K2IrO4 (C2/m) | DFT-r2SCAN | electric field gradient (EFG) V_zz at potassium nuclei: -1.93 ×10²¹ V/m² | asymmetry parameter η of the K EFG tensor: 0.93 | magnitude of the K quadrupole coupling constant: 2.82 MHz | highest ν_NQR(K): 1.60 MHz
MnRuZn2 (I4/mmm) | DFT-r2SCAN | shear modulus μ: 60.6 GPa | modulus of elasticity in tension: 160 GPa | ν: 0.32 | D_calc: 8.71 g/cm^3 | hydrostatic bulk modulus: 148 GPa | elastic anisotropy index Aᵁ: 3.0
Ba3GaAlSi2 (Imm2) | DFT-r2SCAN | 11 component of the elastic stiffness tensor in Voigt notation: 92.4 GPa | 12 component of the elastic stiffness tensor in Voigt notation: 14.7 GPa | 13 component of the elastic stiffness tensor in Voigt notation: 18.0 GPa | 22 component of the elastic stiffness tensor in Voigt notation: 71.1 GPa | 23 component of the elastic stiffness tensor in Voigt notation: 24.3 GPa | 33 component of the elastic stiffness tensor in Voigt notation: 62.9 GPa
HfMn6Ge6 (P6/mmm) | DFT-r2SCAN | electric field gradient (EFG) V_zz at hafnium nuclei: -3.93 ×10²¹ V/m² | asymmetry parameter η of the Hf EFG tensor: 0.00 | magnitude of the Hf quadrupole coupling constant: 320 MHz | highest ν_NQR(Hf): 68.6 MHz | electric field gradient (EFG) V_zz at manganese nuclei: -4.96 ×10²¹ V/m² | asymmetry parameter η of the Mn EFG tensor: 0.36
RuRh2Pt2 (Immm) | DFT-r2SCAN | L*: 92 | CIELAB a*: 0.00 | CIELAB yellow-blue coordinate b*: 2 | CIELAB chroma C*: 2
Eu2(CN2)Br2 (C2/m) | r2SCAN shifted to the HSE06 gap | refractive index n for 589 nm light polarised at 21° to the c axis: 1.91 | refractive index along the b axis at 589 nm: 1.93 | refractive index at 589 nm in a direction 14° from the a axis: 2.13
AgSbS2 (silver antimony disulfide) (P2/c) | DFT-r2SCAN | computed direct gap E_g^dir: 0.93 eV | computed band gap including spin-orbit coupling: 0.85 eV; vs lab value: AgSbS2 (miargyrite, monoclinic, Cc): band gap = 1.72 eV (powder, diffuse reflectance spectroscopy)
Sr3YFeO6 (R-3c) | r2SCAN+U | closest Fe–O contact distance: 2.06 angstrom | closest Y–O contact distance: 2.27 angstrom | closest Sr–O contact distance: 2.53 angstrom
La2As4O9 (P-1) | DFT-r2SCAN | mean Bader effective charge Q_B of La: 2.26 e | mean Bader effective charge Q_B of As: 1.76 e | mean Bader effective charge Q_B of O: -1.28 e
Ca4TcN5 (I4) | r2SCAN shifted to the HSE06 gap | computed absorption edge offset above E_g: 0.12 eV | direct absorption onset at α = 10 μm⁻¹: 2.15 eV | direct optical absorption coefficient α at λ = 589 nm: 5.4 per μm | η_max of an ideal 0.5 μm thick solar cell (direct transitions only): 19.7 %
Ca2PbMgBr8 (P2/m) | r2SCAN+rVV10 shifted to the HSE06 gap | direct absorption onset at α = 1 μm⁻¹: 4.67 eV | computed absorption edge offset above E_g: 0.41 eV | direct absorption onset at α = 10 μm⁻¹: 4.82 eV | direct optical absorption coefficient α at λ = 589 nm: 0.00 per μm | η_max of an ideal 0.5 μm thick solar cell (direct transitions only): 0.0 %
Pm6CoCl10 (P-1) | r2SCAN+rVV10 | formation energy from the elements: -2.19 eV/atom
Sc4AuCBi (Cmcm) | DFT-r2SCAN | ω_p: 1.61 eV | rms electron group velocity at E_F: 2.04 ×10⁵ m/s | electrical resistivity times electron MFP: 43.6 ×10⁻¹⁶ Ω m² | lowest Drude plasma frequency: 1.53 eV | largest intraband plasma frequency: 1.74 eV | product of bulk resistivity and mean free path (ρ_0λ) along the optimal axis: 41.0 ×10⁻¹⁶ Ω m²
Zr6InSb2 (P-62m) | DFT-r2SCAN | formation energy from the elements: -0.59 eV/atom
Ti2Cr (I4/mmm) | DFT-r2SCAN | formation energy from the elements: 0.06 eV/atom
Y4SbTe2S (P2/m) | r2SCAN+rVV10 | Im ε_inter at ħω = 3 eV: 6.0 | Im ε_inter at ħω = 5 eV: 8.4
CrCuGa2 (P4/mmm) | DFT-r2SCAN | V/N: 13.8 Å³ per atom
Bi2Cu(SeO3)4 (P2_1/c) | DFT-r2SCAN | m_e* at 3° from a: 8.0 m_e
Ag3NSeO3 (R3c) | DFT-r2SCAN | O 2p electron count per atom (filled states): 4.9 | barycentre of the filled part of the O 2p band referenced to the valence band edge E_v: -4.29 eV
Li8CuN3 (C2/m) | DFT-r2SCAN | distance to the convex hull: 0.0 meV atom⁻¹ | atomization energy per atom: 3.01 eV/atom | D_calc: 2.08 g/cm^3
CeS2Br2 (C2/m) | DFT-HSE06 | computed band gap E_g: 1.70 eV
Cs2TiBr4F2 (C2/m) | r2SCAN+rVV10 shifted to the HSE06 gap | refractive index n for 589 nm light polarised at 51° to the c axis: 1.76 | refractive index at 589 nm in a direction 38° from the a axis: 2.05 | refractive index along the b axis at 589 nm: 2.08
Ca8AuBi5 (I-4) | r2SCAN+rVV10 shifted to the HSE06 gap | long-wavelength limit of the optical refractive index n_∞: 3.63 | high-frequency dielectric constant ε_∞: 13.2 | refractive index n (λ = 589 nm): 4.16 | optical birefringence (λ → ∞): 0.124 | 589 nm birefringence: 0.079 | direct absorption onset at α = 1 μm⁻¹: 1.16 eV
Rb2CaPu3O12 (C2) | DFT-HSE06 | computed band gap E_g: 2.65 eV